Simulation summary

C, isolated sheet, +1.2% biaxial strain in its plane / DFT (PBEsol) (remark: doubtful) / work function 4.41 eV
C2 Ge1 Si1 [R3m, no. 160], on the lattice of SnSiC2 / HSE06@PBE / calculated smallest direct gap 3.582 eV
Fe1 O6 Pb2 Ta1 [Fm-3m, no. 225], -2% uniaxial strain along [001] / DFT (PBE) (remark: not the ground state) / largest spin moment on one atom 3.891 μB / energy relative to the unstrained cell 41.18 meV/atom / uniaxial stress, positive in tension -9.253 GPa; vs experiment: unstrained Fe1 O6 Pb2 Ta1 (alloy, R3m): ordered moment = 3.08 μB (for Fe, 10 K, neutron powder diffraction)
La2TiScO6 [R-3] / DFT (PBE) / formation energy -3.36 eV/atom
Au1 Cl2 Na1 [Amm2, no. 38] / DFT (PBEsol) / density of states within about 0.2 eV of the Fermi level 0.088 states/eV per atom
Al1 As6 Ga1 Sc4 [P3m1, no. 156] / DFT (r2SCAN) / mean electron effective mass 0.15 m_e
CsCl-type NiAl / DFT (LDA) / density of states within about 0.2 eV of the Fermi level 0.395 states/eV per atom / mean Fermi velocity 7.269 10⁵ m/s
O4 Sc1 Ta1 [I-4m2, no. 119], on the lattice of YTaO4 / DFT (PBEsol) / calculated smallest direct gap 2.828 eV
O2 Sb1 [Fm-3m, no. 225], on the lattice of BiO2 / DFT (PBEsol) / density of states at the Fermi level 0.584 states/eV per atom / mean Fermi velocity 3.311 10⁵ m/s / shear modulus (Hill average) 35.62 GPa / Young's modulus (Hill average) 95.63 GPa / elastic constant C11 233.8 GPa / elastic constant C12 34.62 GPa
NiAl5 [C2/m], +3% biaxial strain in the (001) plane / DFT (PBEsol) (remark: doubtful) / energy relative to the unstrained cell 13.10 meV/atom
Sc2InN3 [I4/mmm], -0.75% uniaxial strain along [001] / DFT (PBE) / volume 12.0 Å³/atom
B1 In1 P1 Sb1 [R3m, no. 160] / HSE06@PBE / calculated smallest direct gap 1.178 eV
Heusler Cu2CoSn, at 4 GPa / DFT (PBEsol) / volume 12.9 Å³/atom
As1 Nb2 P3 Ta2 [C2, no. 5], -1% uniaxial strain along [100] / DFT (r2SCAN) (remark: doubtful) / density of states within about 0.2 eV of the Fermi level 0.093 states/eV per atom
Li16 Nb1 O1 P8 Ta1 [R3, no. 146], +1% biaxial strain in the (0001) plane / HSE06@PBE (remark: doubtful: the k-points may have missed a band edge, or a crossing of bands) / calculated band gap 2.50 eV
Ba1 Se3 [P-421m, no. 113], -1.5% uniaxial strain along [100] / DFT (LDA) / energy relative to the unstrained cell 0.863 meV/atom / uniaxial stress, positive in tension -0.632 GPa